First-principles data

ordered Mg0.25Zn0.75O(11-20) (space group #156), 8.1 Å thin film; PBE+D3(BJ); calculated energy band gap: 1.92 eV [experiment: Mg0.25Zn0.75O (alloy, wurtzite, P63mc): band gap = 3.8 eV (film, 300 K, optical absorption)]
double perovskite Ba2MgWO6 (space group Fm-3m), neutral H interstitial, 30-atom cell; PBE; greatest distance moved by any host atom: 0.170 Å
δ′-NbN (space group P63/mmc), (10-10) surface, 10.2 Å film; PBEsol; WF: 3.77 eV [experiment: NbN (phase not stated): work function = 3.92 eV]
ordered In0.75Ga0.25P (space group #38), As substituting for P (next to 2 Ga and 2 In), +2.25% biaxial strain in the (001) plane, 1/16 doping; HSE06@PBE; calculated maximum gap around the Fermi energy: 1.074 eV; calculated energy of the lowest unoccupied state relative to the highest occupied state: 1.074 eV [experiment: In0.75Ga0.25P (P63mc): band gap = 1.6 eV (nanostructure, 10 K, photoluminescence assigned to band-to-band emission)]
N2NbV(11-20) (space group #187), 8.6 Å thin film; LDA; N(E) within ~0.2 eV of EF: 0.587 states/eV per atom
AsCuNa (space group #194), neutral Cu vacancy, 24-atom cell, μi = μi(pure element); PBE (remark: doubtful); E_form: 1.01 eV
Li2NbO2 (space group #164); SevenNet-0 (machine-learned potential); V/N: 9.3 A^3/atom
calcium monosilicide, film with its surfaces parallel to the (001) planes, approx. thickness 10 Å, Sr instead of the outermost Ca; PBEsol (remark: doubtful); N(E) within ~0.2 eV of EF: 0.263 states/eV per atom
As5Ga6P(010) (space group #8), 6.1 Å thin film; LDA; calculated energy band gap: 0.34 eV
ordered AlP0.6Sb0.4 (space group #5); PBE; average nearest-neighbor distance around P (CN = 4): 2.409 Å
tungsten(IV) sulfide (space group #194), two-dimensional crystal, number of layers: 2; PBE+D3(BJ); mean NN distance: 2.409 Å; thickness excluding van der Waals radii: 9.242 Å; average spacing between adjacent layers: 6.087 Å
B2NP (space group #8); LDA (remark: doubtful); one-third of the trace of the high-frequency dielectric tensor: 8.177; isotropically averaged refractive index n(λ → ∞): 2.860